Ca3SiO (Imma, No. 74) was studied in DFT-r2SCAN, where its lattice parameter a equals 6.635 Å, its b lattice parameter equals 9.389 Å and its length of lattice vector c equals 6.659 Å. Measurements on Ca3SiO (Imma) find a = 6.668, b = 9.43, c = 6.668 Å (single crystal, 295 K, single-crystal XRD, on the paper's own axes).
Ta substituting for Sr in Sr2Pd3 (C2/c) (1 in 12) was studied in DFT-r2SCAN, where its lattice parameter a equals 5.494 Å, its b lattice parameter equals 10.14 Å, its length of lattice vector c equals 8.249 Å, its avg. dopant–NN distance (15 neighbors) equals 3.291 Å and its relative change in volume per atom equals -2.010 %.
Within DFT-r2SCAN, an aluminum substitutional on germanium (AlGe) in Li2MgGeS4 (I-4, No. 82) (sublattice concentration 1/5) is found to have a lattice parameter a of 5.629 Å, a length of lattice vector c of 10.58 Å, an avg. dopant–NN distance (4 neighbors) of 2.247 Å and a relative change in volume per atom of 0.238 %.
Within DFT-HSE06, a sulfur substitutional on oxygen (SO) (site 2 of 4) in Sc3AlO6 (Cmc2_1, No. 36) (with 8.33% sulfur) is found to have a lattice parameter a of 8.458 Å, a b lattice parameter of 10.83 Å, a length of lattice vector c of 5.116 Å, an average nearest-neighbor distance at the doped site of 2.168 Å and a relative change in volume per atom of 8.026 %.
Ga5Al3N4P4 (R3m) was studied in DFT-r2SCAN, where its lattice parameter a equals 3.509 Å and its length of lattice vector c equals 69.55 Å.
A free-standing 2D crystal of MnNiS4 was studied in DFT-r2SCAN, where its lattice parameter a equals 3.335 Å, its b lattice parameter equals 5.763 Å and its thickness t measured between outermost atomic centres equals 2.566 Å.
Within DFT-HSE06, Ge substituting for C (site 4 of 4) in TiSi6C7 (Imm2) (14.3% Ge) is found to have a lattice parameter a of 3.077 Å, a b lattice parameter of 23.51 Å, a length of lattice vector c of 4.421 Å, an avg. dopant–NN distance (4 neighbors) of 2.628 Å and a relative change in volume per atom of 7.141 %.
Within DFT-HSE06, RbCrSe2 (R3m) is found to have a lattice parameter a of 3.851 Å, a length of lattice vector c of 23.25 Å, a theoretical density of 4.928 g/cm3, a mean NN distance of 2.781 Å and a mean nearest-neighbour (NN) distance of rubidium for a coordination number of 6 of 3.382 Å.
A palladium substitutional on copper (PdCu) (site 6 of 6) in Cu11Sb3 (Pm, No. 6) (sublattice concentration 1/22) was studied in DFT-r2SCAN, where its lattice parameter a equals 4.813 Å, its b lattice parameter equals 4.288 Å, its length of lattice vector c equals 9.876 Å, its avg. dopant–NN distance (12 neighbors) equals 2.719 Å and its relative change in volume per atom equals 0.761 %.
A platinum substitutional on nickel (PtNi) (site 3 of 5) in Mn2Fe3Ni7 (F222, No. 22) (with 7.14% platinum) was studied in DFT-r2SCAN, where its lattice parameter a equals 5.022 Å, its b lattice parameter equals 7.399 Å, its length of lattice vector c equals 15.10 Å, its avg. dopant–NN distance (12 neighbors) equals 2.582 Å and its relative change in volume per atom equals 2.243 %.
A titanium substitutional on hafnium (TiHf) in ordered Hf0.5Zr0.5O2 (I4_1md, No. 109) (sublattice concentration 1/4) was studied in DFT-HSE06, where its lattice parameter a equals 7.177 Å, its length of lattice vector c equals 10.15 Å, its avg. dopant–NN distance (4 neighbors) equals 1.868 Å and its relative change in volume per atom equals -1.922 %.
Eu2OI2 (Ibam, No. 72) was studied in DFT-PBEsol, where its lattice parameter a equals 7.309 Å, its b lattice parameter equals 12.52 Å and its length of lattice vector c equals 6.253 Å. As measured, Eu2OI2 (Ibam) has a = 7.428, b = 13.071, c = 6.489 Å (single crystal, single-crystal diffraction, on the paper's own axes).
BaIrPtGa2 (P4/nmm, No. 129) was studied in DFT-r2SCAN, where its lattice parameter a equals 4.414 Å and its length of lattice vector c equals 10.54 Å.
Within DFT-PBEsol, a tungsten substitutional on nickel (WNi) in barium nickel trioxide (BaNiO3) (P6_3mc, No. 186) (sublattice concentration 1/6) is found to have a lattice parameter a of 5.637 Å, a length of lattice vector c of 4.855 Å, an avg. dopant–NN distance (6 neighbors) of 1.937 Å and a relative change in volume per atom of 3.124 %.
Ti substituting for In (site 1 of 3) in In7Te10 (R32) (1 in 14) was studied in DFT-r2SCAN, where its lattice parameter a equals 15.29 Å, its length of lattice vector c equals 19.13 Å, its avg. dopant–NN distance (4 neighbors) equals 2.732 Å and its relative change in volume per atom equals -0.193 %.
Within DFT-PBEsol, Co13Pt3 (P-6m2, No. 187) is found to have a lattice parameter a of 5.081 Å and a length of lattice vector c of 8.166 Å.